Simulation summary

Measurements on unstrained Si (Ia-3) find a volume of 18.26 Å³/atom (diffraction). With PBEsol, we obtain for BC8 Si (uniaxially strained by +1.2% along [001]) a V/N of 18 Å3/atom.

With SG4, we obtain for NiRh2Cu5 (Pmmm) a V/N of 12 Å3/atom.

With OFR2, we obtain for SiTe$_{2}$ (Pa$\bar{3}$, No. 205) (uniaxially strained by +0.8% along [111]) a V/N of 26 Å3/atom.

Calculations on In$_{2}$RhCa (Cmcm, No. 63) with SevenNet-l3i5 (machine-learned potential) yield a V/N of 23 Å3/atom.